Simulation summary

Compound & Space group & System & Theory & Remark & Result & measured \\
\hline
CoTeO3 & Pnma & (001) face, d_slab = 10.5 Å & r2SCAN+rVV10 & not the ground state; doubtful: it includes the strain energy of another functional's geometry & surface energy 0.84 J/m² & - \\
CaLu2Po4 & P2/m & v_Lu^× defect (site 2 of 2), 28-atom cell, μi = μi(pure element) & PET-MAD-S 1.6 (machine-learned potential) & - & defect formation energy 3.66 eV & - \\
Pb3O4 & Pbam & Tl_Pb defect (site 1 of 2), 16.7% Tl doping & DFT (r2SCAN) & doubtful & lattice constant a 6.717 Å; lattice constant b 10.06 Å & - \\
ordered Mg0.5Zn0.25Hg0.25Te & Pm & - & hybrid DFT (HSE06) & - & mean electron mass 0.14 electron masses & - \\
Sr2ZnPBi & Cmc21 & - & hybrid DFT (HSE06) & doubtful: it includes the strain energy of another functional's geometry & energy of formation -0.91 eV per atom & - \\
cotunnite (PbCl2) & - & Ga_Pb defect, substituted fraction x = 1/8 & r2SCAN+rVV10 & - & calculated widest gap near the Fermi level 1.619 eV; calculated gap between filled and empty levels 1.218 eV & PbCl2 (Pnma): band gap 4.86 eV (probably a direct gap, at an unstated temperature, from optical spectra, on microcrystals embedded in NaCl) \\
La3Ir & - & (100) film, approximately 11 Å thick, with Pr on the outermost La sites & DFT-PBEsol & - & work function 3.00 eV & - \\
Ni8Al & I4/mmm & - & EAM (force field) & without LO-TO splitting & top optical phonon 344 cm⁻¹ & - \\
Ti2C & Fd-3m & Y substituting for Ti, 1 in 32 & mBEEF & - & density of states within about 0.4 eV of the Fermi level 0.514 states/eV per atom & - \\
Ti3Ta2NbRu6 & P4mm & W_Ta defect (site 2 of 2), substituted fraction x = 1/4 & DFT (LDA) & - & density of states within about 0.4 eV of the Fermi level 0.853 states/eV per atom & - \\
KTiPSe5 & C2/m & (110) face, d_slab = 13.5 Å & DFT (r2SCAN) & - & ionization potential 5.86 eV & - \\
MgSbSe2I & C2/m & (010) face, d_slab = 6.1 Å & HISS+SOC & - & electron affinity 4.46 eV & - \\
Hf2TaS4Te2 & P3m1 & Sb_Te defect (next to 3 Ta), substituted fraction x = 1/8 & HSE06+D3(BJ) & - & density of states within about 0.4 eV of the Fermi level 0.276 states/eV per atom & - \\
Ru2CoCuAl4 & - & (110) film, approximately 8 Å thick, with Ni on the outermost Al sites & DFT-PBEsol & - & net moment 0.22 μB per atom & - \\
BiRhBr6 & C2 & sheet, 1L & rVV10 & - & energy of formation -0.76 eV per atom & - \\
rock-salt SnTe & Fm-3m & Re substituting for Sn, 1 in 16 & DFT (LDA) & doubtful & net spin moment of the cell 1.01 μB & - \\
Au6Cu3Ga2 & P-1 & neutral Au-on-Ga antisite, 33-atom cell & hybrid DFT (HSE06) & - & density of states within about 0.4 eV of the Fermi level 0.230 states/eV per atom & - \\
ordered Hf0.5Ti0.5C & - & (100) film, ~10 Å slab cut parallel to {110} of the cubic parent structure, with Mo occupying the outermost Ti sites & hybrid DFT (HSE06) & - & work function 4.02 eV & - \\
Au4Zn & R-3m & (10-11) face, d_slab = 10.0 Å & HSE12s & - & work function 4.72 eV & - \\
monoclinic AlNbO4 & - & Cd_Nb defect, 25% Cd doping & DFT (LDA) & - & net spin moment of the cell 3 μB; largest spin moment on one atom 1.019 μB & - \\
RbHgBiBr6 & P312 & F_i^× defect, 27-atom cell, μi = μi(pure element) & DFT-PBEsol & - & defect formation energy -1.32 eV & - \\
Au4Zn3In & P4/mmm & neutral Zn vacancy (site 2 of 3), 32-atom cell, from the pure elements & MS-B86bl & doubtful: it includes the strain energy of another functional's geometry & defect formation energy 0.60 eV & - \\
ScIn2CrS6 & R3 & Sc_In^× defect (site 1 of 2), 40-atom cell, μi = μi(pure element) & r2SCAN+rVV10 & - & defect formation energy -3.48 eV & - \\
RaSrNiWO6 & F-43m & - & BEEF-vdW & not the ground state & calculated widest gap near the Fermi level 1.211 eV; calculated gap between filled and empty levels 1.211 eV & - \\